The (11-20) facet of hexagonal TiPdGe [P-6m2] (10.6 Å film) was studied in hybrid DFT (HSE06), where its calculated energy gap equals 0.0 eV.
Measurements on Ti5Si4 (P41212) find a formation enthalpy of -683 kJ/mol (mass spectrometry). Within hybrid DFT (HSE06), tetragonal Ti5Si4 [P41212] (remark: doubtful: it includes the strain energy of another functional's geometry) is found to have a ΔE_f of -0.9 eV per atom.
Within hybrid DFT (HSE06), a 2D form of CuSO4 is found to have a calculated energy separation between the highest filled and lowest empty states of 3.483 eV and a largest atomic spin magnetic moment of 0.751 Bohr magnetons.
Within DFT (r2SCAN), a germanium-for-indium substitution in monoclinic In2Al3P5 [C2] (1 in 6) is found to have a total spin magnetic moment of the cell of 1 Bohr magnetons and a largest atomic spin magnetic moment of 0.142 Bohr magnetons.
Within BEEF-vdW, the (101) facet of tetragonal ZrPd2Zn2 [P4/mbm] (10.6 Å film) is found to have an E_vac − E_F of 4.2 eV.
An aluminum-for-silicon substitution in tetragonal LaIrSiN [P4/nmm] (1 in 8) was studied in r2SCAN+D3(BJ)-ATM+SOC, where its electronic density of states near the Fermi level (within about 0.4 eV) equals 0.328 states/eV per atom.
The neutral titanium vacancy in hexagonal ScTiSnN [P63mc] (32-atom cell) was studied in DFT (LDA), where its electronic density of states near the Fermi level (within about 0.4 eV) equals 0.432 states/eV per atom.
Within DFT (r2SCAN), monoclinic La8AsP2NS3 [C2/m] is found to have an electronic density of states near the Fermi level (within about 0.4 eV) of 0.601 states/eV per atom and an energy relative to the composition-weighted average of La8P3NS3 and La8As3NS3 in their R-3m forms of 1.449 meV atom⁻¹.
A platinum-for-copper substitution in orthorhombic AgCuIn4 [Fmmm] (1 in 4) was studied in DFT (r2SCAN), where its unit-cell parameter a equals 9.556 Å, its b-axis length equals 9.470 Å, its c-axis lattice parameter equals 11.29 Å, its mean distance between the dopant and its 10 nearest neighbours equals 2.854 Å and its relative variation of the volume per atom equals 0.563 %.
Within BEEF-vdW, orthorhombic ErSCl [Pmmn] is found to have a largest atomic spin magnetic moment of 2.720 Bohr magnetons.
Within mBEEF, orthorhombic Ni10Al2SeS3 [Amm2] (remark: doubtful: it includes the strain energy of another functional's geometry) is found to have a ΔE_f of -0.5 eV per atom.
Within DFT (r2SCAN), a vanadium-for-chromium substitution (site 2 of 2) in trigonal TiCrN2 [P-3m1] (1 in 12) (remark: not the ground state; doubtful) is found to have an electronic density of states near the Fermi level (within about 0.4 eV) of 0.292 states/eV per atom, a spin polarization near E_F of -13.55 %, a total spin magnetic moment of the cell of 27.05 Bohr magnetons and a largest atomic spin magnetic moment of 2.590 Bohr magnetons.
monoclinic Mg2GaAlIn2O8 [Cm] was studied in hybrid DFT (HSE06), where its strong-absorption onset (α = 10 μm⁻¹) equals 5.385 eV, its spectral reflectance at 589 nm equals 7.896 %, its real part of the complex refractive index at 589 nm equals 1.782, its 589 nm extinction coefficient equals 0.000, its real part of the complex refractive index at 193 nm equals 1.963 and its 193 nm extinction coefficient equals 0.287.
Within DFT (r2SCAN), the (101) surface of FeIn2Se4 [I-42m] (5.1 Å film) is found to have a largest atomic spin magnetic moment of 3.416 Bohr magnetons.
orthorhombic TaV2Si6 [C222] was studied in DFT (PBEsol), where its electronic density of states near the Fermi level (within about 0.4 eV) equals 0.410 states/eV per atom.
Within DFT (PBEsol), InGa2As2Sb [I-4m2] is found to have a lowest zone-centre optic mode frequency (negative when imaginary) of 53.03 1/cm.